Computed values

| Crystal | Symmetry | Case | Method | Volume per atom [Å^3/atom] | lab value |
|---|---|---|---|---|---|
| ZnGePSb | Cc | - | DFT (PBEsol) | 23.5 | - |
| Ti2Rh | I4/mmm | - | MS-B86bl | 15.3 | - |
| CdCN2 | I-42d | (100) biaxial strain, ε = -0.75% | HSE06 hybrid DFT | 17.1 | unstrained CdCN2 (R-3m): volume 13.10 Å³/atom (diffraction) |
| AgCuAlGaTe4 | I-4 | - | PBE0 | 29.1 | - |